CuFeO₂ (cuprous ferrite) in #33
functional: DFT-r2SCAN
calculated min. direct gap: 0.99 eV

Sn₂MgF₆ in #14
functional: DFT-HSE06
calculated min. direct gap: 5.06 eV

BaZnCrO4 in P63
functional: DFT-PBE
E_form: -2.05 eV atom⁻¹

MnTiF₆ (manganese hexafluorotitanate) in #148
functional: r²SCAN+U
E_form: -3.41 eV atom⁻¹

Mn3Co3Al2 in Pn-3m
functional: DFT-r2SCAN
total magnetic moment per atom: 0.75 μB/atom

MoCrK₄O₈ in #11
functional: G0W0 with the Bethe-Salpeter equation (from r²SCAN)
calculated E_g^opt (G0W0+BSE): 2.78 eV
lowest direct excitonic transition energy from G₀W₀ and the Bethe–Salpeter equation: 2.81 eV
calculated exciton binding energy E_b accounted for in the optical band gap: 3.41 eV

Be3Al2Si5C8 in R3m
functional: DFT-r2SCAN
average volume per atom: 9.7 Å³/atom

MoCu₂Se₄ in #121
functional: r²SCAN+rVV10
total magnetic moment per atom: 0.00 μB/atom

Cu₂BiKO₄ in #99
functional: a learned potential, on a structure that the potential relaxed and DFT didn't
equilibrium volume V_0 from ML force field relaxation only (no DFT relaxation): 14.31 Å³/atom
ΔE_f with both energy and relaxation from an ML potential instead of DFT: -1.028 eV atom⁻¹
MLP-predicted formation energy with respect to competing phases for a structure relaxed by the MLP only, without DFT: 87 meV atom⁻¹

HfO2 in P63/mmc
functional: DFT-r2SCAN
total magnetic moment per atom: 0.00 μB/atom

Au₄UTh in #191
functional: DFT-r2SCAN
average volume per atom: 22.2 Å³/atom

Co₂BaO₄ in #36
functional: DFT-HSE06
calculated energy band gap: 2.85 eV

RuPSe in #14
functional: r²SCAN+rVV10
average volume per atom: 16.3 Å³/atom

IrLiP₂ in #194
functional: DFT-r2SCAN
crystal density: 7.86 g cm⁻³
energy above the lowest-energy combination of other phases: 210 meV atom⁻¹
cohesive energy of the solid: 4.51 eV atom⁻¹

orthorhombic gallium(III) selenide in #44
functional: r²SCAN+rVV10
bulk modulus K: 38 GPa
measured: Ga2Se3 (Cc): bulk modulus = 51 GPa (powder, high-pressure X-ray diffraction)

NbOTe in #129
functional: r²SCAN+rVV10
total magnetic moment per atom: 0.00 μB/atom

K4SrU3O12 in Im-3m
functional: DFT-r2SCAN
bulk modulus K: 104 GPa

CoNiLi₂O₄ in #10
functional: r²SCAN+U
crystal density: 4.97 g cm⁻³
energy above the lowest-energy combination of other phases: 10 meV atom⁻¹

Ti₄La₃O₁₂ in #38
functional: DFT-PBE
crystal density: 5.55 g cm⁻³
energy above the lowest-energy combination of other phases: 25 meV atom⁻¹
cohesive energy of the solid: 7.00 eV atom⁻¹
total DOS at the Fermi energy: 0.28 per eV per atom

Ba2SrSnN in Cmcm
functional: r²SCAN+rVV10
crystal density: 5.09 g cm⁻³
cohesive energy of the solid: 3.71 eV atom⁻¹
total DOS at the Fermi energy: 0.533 per eV per atom

AgRhF6 in P42/mcm
functional: r²SCAN+rVV10
remark: the magnetic order is undecided
total magnetic moment per atom: 0.25 μB/atom

CdLi₂S₂ in #115
functional: HSEsol
calculated energy band gap: 3.18 eV

Cu₁₁Pd₆Ce₂ in #166
functional: DFT-PBE
average volume per atom: 15.2 Å³/atom

Ra2HfO4 in I4/mmm
functional: DFT-r2SCAN
average volume per atom: 17.7 Å³/atom